Simulation summary

LDA run on Ga2S2Te [#109] finished: theoretical widest gap near the Fermi level = 1.915 eV, theoretical gap between filled and empty levels = 1.915 eV
HSE06 run on Zr3SiO8 [#65], substitutional antimony on the zirconium site (site 2 of 2), site fraction 1/6 finished: theoretical widest gap near the Fermi level = 2.082 eV, theoretical gap between filled and empty levels = 0.000 eV
HSE06 run on hafnium disulfide, neutral sulfur vacancy in a sheet, 36-atom supercell finished: theoretical widest gap near the Fermi level = 1.979 eV, theoretical gap between filled and empty levels = 0.156 eV, largest spin moment on one atom = 0.000 μB
r2SCAN run on Sc3In3AlN7 [#8], neutral nitrogen vacancy (next to 2 Al, 3 In and 1 Sc), 28-atom supercell finished: theoretical widest gap near the Fermi level = 1.042 eV, theoretical gap between filled and empty levels = 0.000 eV
HSEsol run on CaZn5O6 [#156], neutral zinc vacancy (site 3 of 5), 36-atom supercell finished: theoretical widest gap near the Fermi level = 2.367 eV, theoretical gap between filled and empty levels = 0.000 eV, largest spin moment on one atom = 0.457 μB
PBEsol run on BiSb3Te6, sheet finished: theoretical widest gap near the Fermi level = 0.740 eV, theoretical gap between filled and empty levels = 0.740 eV
PBE0@PBE run on α-cristobalite silica [#92], neutral silicon vacancy, 24-atom supercell finished: theoretical widest gap near the Fermi level = 3.792 eV, theoretical gap between filled and empty levels = 2.506 eV, net spin moment of the cell = 4 μB, largest spin moment on one atom = 0.561 μB [experiment: undoped SiO2 (quartz, P3121): band gap 9.0 eV (approximate)]
revPBE+D3(BJ) run on MgCd2S3 [#31] finished: theoretical widest gap near the Fermi level = 1.742 eV, theoretical gap between filled and empty levels = 1.742 eV
HSE06@PBE run on tungsten disulfide, neutral sulfur vacancy in a sheet, 36-atom supercell finished: theoretical widest gap near the Fermi level = 1.871 eV, theoretical gap between filled and empty levels = 1.871 eV
HSE06 run on Ba2SrO3 [#164] finished: theoretical widest gap near the Fermi level = 3.774 eV, theoretical gap between filled and empty levels = 3.774 eV
HSE06@PBE run on Mo4S3Se3Te2 [#156], neutral tellurium-on-selenium antisite defect (site 1 of 3), 36-atom supercell finished: theoretical widest gap near the Fermi level = 0.811 eV, theoretical gap between filled and empty levels = 0.811 eV
HSE06@PBE run on KSnAs [#186], neutral oxygen in an interstitial position, 24-atom supercell finished: theoretical widest gap near the Fermi level = 0.864 eV, theoretical gap between filled and empty levels = 0.864 eV [experiment: undoped KSnAs (P63mc): band gap 0.65 eV (powder, diffuse reflectance)]
HSE06 run on HfZrTi2O8 [C222], neutral O vacancy (next to 2 Ti and 1 Zr), 36-atom cell (remark: doubtful: the moment doesn't fit the electron count, so bands are partly filled on this k-mesh) finished: theoretical widest gap near the Fermi level = 3.408 eV, theoretical gap between filled and empty levels = 0.000 eV, net spin moment of the cell = 1 μB, largest spin moment on one atom = 0.164 μB
vdW-DF run on pyrophanite (MnTiO3) [R-3] finished: theoretical widest gap near the Fermi level = 1.227 eV, theoretical gap between filled and empty levels = 1.227 eV
PBE run on BST50 [#99] finished: theoretical widest gap near the Fermi level = 1.837 eV, theoretical gap between filled and empty levels = 1.837 eV [experiment: Ba0.5Sr0.5TiO3 (alloy, Pm-3m): optical gap 3.96 eV (film)]
PBE run on spinel zinc indate [#227], substitutional germanium on the indium site, with 25% germanium finished: theoretical widest gap near the Fermi level = 0.671 eV, theoretical gap between filled and empty levels = 0.000 eV
r2SCAN run on SnGeSi2O8 [#5], neutral oxygen vacancy (site 2 of 4), 24-atom supercell finished: theoretical widest gap near the Fermi level = 3.869 eV, theoretical gap between filled and empty levels = 3.869 eV
r2SCAN run on Ga4Al3As7 [#8], neutral aluminum-on-arsenic antisite defect (site 3 of 7), 42-atom supercell (remark: doubtful: the moment doesn't fit the electron count, so bands are partly filled on this k-mesh) finished: theoretical widest gap near the Fermi level = 0.709 eV, theoretical gap between filled and empty levels = 0.000 eV
B3LYP run on SrTiO3 [Pm], neutral O interstitial, 30-atom cell finished: theoretical widest gap near the Fermi level = 3.631 eV, theoretical gap between filled and empty levels = 3.631 eV [experiment: undoped SrTiO3 (cubic perovskite, Pm-3m): band gap 3.2 eV]
PBEsol run on HfSiC2 [Cm], Sc substituting for Hf (site 1 of 2), under -1.5% of biaxial strain in the (11-20) plane (on the ordered crystal's own axes), 1 in 8 finished: theoretical widest gap near the Fermi level = 0.963 eV, theoretical gap between filled and empty levels = 0.000 eV
PBE run on HfSnSi2O8 [#119], substitutional vanadium on the tin site, site fraction 1/4 finished: theoretical widest gap near the Fermi level = 1.276 eV, theoretical gap between filled and empty levels = 0.886 eV
HSE06 run on SrTiGeO5 [#14], substitutional gallium on the germanium site, site fraction 1/4 finished: theoretical widest gap near the Fermi level = 3.445 eV, theoretical gap between filled and empty levels = 0.533 eV, net spin moment of the cell = 1 μB, largest spin moment on one atom = 0.560 μB
PBE run on GaAl3N4 [#26], substitutional scandium on the aluminum site (site 1 of 3), site fraction 1/12 finished: theoretical widest gap near the Fermi level = 3.327 eV, theoretical gap between filled and empty levels = 3.327 eV [experiment: GaAl3N4 (alloy, P63mc): band gap 5.2 eV (film, doped, 295 K, photoluminescence)]
HSE06@PBE run on LiF2H [#166], substitutional sodium on the lithium site, site fraction 1/16 finished: theoretical widest gap near the Fermi level = 10.12 eV, theoretical gap between filled and empty levels = 10.12 eV
PBE0@PBE run on tetragonal zirconium oxysulfide [#129] finished: theoretical widest gap near the Fermi level = 2.547 eV, theoretical gap between filled and empty levels = 2.547 eV
PBE run on chalcopyrite magnesium germanium phosphide, substitutional lithium on the magnesium site, site fraction 1/8 (remark: doubtful: the moment doesn't fit the electron count, so bands are partly filled on this k-mesh) finished: theoretical widest gap near the Fermi level = 1.426 eV, theoretical gap between filled and empty levels = 0.000 eV [experiment: undoped MgGeP2 (sphalerite, F-43m): band gap 2.0 eV]
HSE06@PBE run on Al2GeSiO7 [#8], substitutional fluorine on the oxygen site (site 5 of 5), with 7.14% fluorine finished: theoretical widest gap near the Fermi level = 2.514 eV, theoretical gap between filled and empty levels = 1.392 eV, net spin moment of the cell = 1 μB
LDA run on MgZnO2 [#187], substitutional fluorine on the oxygen site (next to 3 Mg and 2 Zn), site fraction 1/16 finished: theoretical widest gap near the Fermi level = 1.242 eV, theoretical gap between filled and empty levels = 0.000 eV [experiment: MgZnO2 (alloy, P63mc): band gap 4.5 eV (film)]
vdW-DF run on InFeO3 [#155], substitutional cobalt on the iron site, site fraction 1/8 finished: theoretical widest gap near the Fermi level = 0.429 eV, theoretical gap between filled and empty levels = 0.000 eV
LDA run on C3Si [#156] finished: theoretical widest gap near the Fermi level = 1.203 eV, theoretical gap between filled and empty levels = 1.203 eV
LDA run on TiSiO4 [Cmmm], Ta substituting for Ti, 1 in 4 finished: theoretical widest gap near the Fermi level = 1.103 eV, theoretical gap between filled and empty levels = 0.000 eV
WC run on GeSi5N8 [#82], neutral hydrogen in an interstitial position, 28-atom supercell finished: theoretical widest gap near the Fermi level = 2.660 eV, theoretical gap between filled and empty levels = 0.000 eV